PBE+D3(BJ) gives 2H epsilon-GaSe a calculated width of the largest electronic gap close to EF of 0.817 eV and a calculated electronic gap between occupied and empty levels of 0.817 eV. Measurements on GaSe (P-6m2) find a band gap of 1.98 eV (modulated reflectance at room temperature).
HSE03 predicts that the point defect Zn_Al in In₂GaAlO₆ (P-6m2) (1 in 4) has a calculated width of the largest electronic gap close to EF of 2.614 eV, a calculated electronic gap between occupied and empty levels of 0.129 eV, a total magnetic moment per cell of 1 μ_B and a largest atomic spin magnetic moment of 0.204 μ_B.
AM05 gives the neutral point defect V_Zn (site 3 of 3) in MgZnO₂ (P3m1) (48-atom cell) (remark: doubtful: the moment doesn't fit the electron count, so bands are partly filled on this k-mesh) a calculated width of the largest electronic gap close to EF of 2.486 eV and a calculated electronic gap between occupied and empty levels of 0.000 eV. Experiment gives MgZnO2 (alloy, P63mc) a band gap of 4.5 eV (film).
r²SCAN predicts that the neutral point defect V_Lu in LuScNi₂Sb₂ (R3m) (24-atom cell) has a calculated width of the largest electronic gap close to EF of 0.319 eV and a calculated electronic gap between occupied and empty levels of 0.000 eV.
PBE gives S substituting for Br in a sheet of ZrNBr (12.5% S) a calculated width of the largest electronic gap close to EF of 1.641 eV and a calculated electronic gap between occupied and empty levels of 0.000 eV.
HSE06 predicts that the point defect Ti_Ta in Ta₂O₅ (Pbam) (1 in 8) has a calculated width of the largest electronic gap close to EF of 4.027 eV and a calculated electronic gap between occupied and empty levels of 0.000 eV. Experimentally, undoped Ta2O5 (Amm2) has a band gap of 4.0 eV (powder, diffuse reflectance).
HSE06@PBE predicts that InGaN₂ (Pmc2₁) has a calculated width of the largest electronic gap close to EF of 1.392 eV and a calculated electronic gap between occupied and empty levels of 1.392 eV. In the lab, In0.5Ga0.5N (alloy, wurtzite, P63mc) shows a band gap of 1.75 eV (film, 295 K, optical absorption).
PBE predicts that PbSi₃C₄ (P3m1) has a calculated width of the largest electronic gap close to EF of 0.260 eV and a calculated electronic gap between occupied and empty levels of 0.260 eV.